rocksalt PbSe(001) surface (Fm-3m), 9.3 Å film by r²SCAN → calculated E_g (direct) 1.070 eV [experiment: bulk PbSe (rocksalt, Fm-3m): smallest direct gap = 0.29 eV (300 K)]
CdTe(110) surface, 7.0 Å film by HSE06@PBE → calculated E_g (direct) 2.133 eV [experiment: bulk CdTe (sphalerite, F-43m): band gap = 1.5 eV (at Γ)]
ZrSnS4 (P2/m), sheet, 2 layers by rSCAN → calculated E_g (direct) 1.261 eV
CdI2-type HfS2, sheet, 1 layer by PBE0@PBE → calculated E_g (direct) 3.823 eV
GeSc2Te4 (I-4m2) by HSE06 → calculated E_g (direct) 0.847 eV
ordered Ga0.5Al0.5Sb(11-20) surface (R3m), 13.2 Å film by PBE → calculated E_g (direct) 0.759 eV
rock-salt SrTe (Fm-3m), (110) surface, 4.7 Å film by HSEsol → calculated E_g (direct) 3.008 eV [experiment: bulk SrTe (Fm-3m): smallest direct gap = 3.6 eV (optical spectroscopy)]
ordered Hf0.5Zr0.5O2 (Pc) by HSE06@PBE → calculated E_g (direct) 6.307 eV
rocksalt SrS(001) surface, 12.0 Å film by HSE06@PBE → calculated E_g (direct) 3.543 eV [experiment: bulk SrS (NaCl type, Fm-3m): smallest direct gap = 4.83 eV (single crystal, 2 K, direct gap at X point)]
ordered GaAs0.4Sb0.6(100) surface (Imm2), 4.2 Å film by WC → calculated E_g (direct) 1.412 eV
tetragonal scheelite BiVO4(001) surface, 5.8 Å film by HSE03 → calculated E_g (direct) 3.770 eV
SnGeSi4(010) surface (Imm2), 4.0 Å film, hydrogen-capped by HSE06@PBE → calculated E_g (direct) 2.287 eV
ordered Mg0.75Zn0.25O (P4/mmm) by PBEsol → calculated E_g (direct) 3.524 eV
MgWO4(110) surface (I41/amd), 7.1 Å film by PBE0@PBE → calculated E_g (direct) 6.280 eV [experiment: bulk MgWO4 (wolframite, monoclinic, P2/c): band gap = 4.06 eV]
γ-InSe (R3m), sheet, 1 layer by PBE+D3(BJ) → calculated E_g (direct) 1.694 eV [experiment: bulk InSe (rhombohedral, R3m): smallest direct gap = 1.35 eV]
GeSiN2O(010) surface (Cm), 7.5 Å film by HSE03 → calculated E_g (direct) 2.608 eV
zincblende Si0.5Ge0.5(110) surface (F-43m), 3.9 Å film, hydrogen-capped by PBE0@PBE → calculated E_g (direct) 3.542 eV
ordered In0.8Al0.2P0.6Sb0.4(010) surface (Cm), 8.5 Å film by HSE06 → calculated E_g (direct) 1.682 eV
TaReS4 (Pm), sheet, 3 layers by r2SCAN+rVV10 → calculated E_g (direct) 1.477 eV
PbS, (001) film, about 15 Å thick, with Cd for the outermost Pb by HSE06 → calculated E_g (direct) 1.214 eV
GeBiSbTe4 (R3m) by HSE06 (remark: doubtful: the step to a band edge, which was taken from another method's bands, may not hold here) → calculated E_g (direct) 0.486 eV [experiment: GeBiSbTe4 (trigonal, R-3m): band gap = 0.2 eV]
GaBSb2 (R3m), (11-20) surface, 4.0 Å film by PBEsol → calculated E_g (direct) 1.081 eV
PbSnO2 (P4mm), sheet, 2 layers by HSE06 → calculated E_g (direct) 1.707 eV
AlOCl (Pmmn) by r²SCAN → calculated E_g (direct) 7.033 eV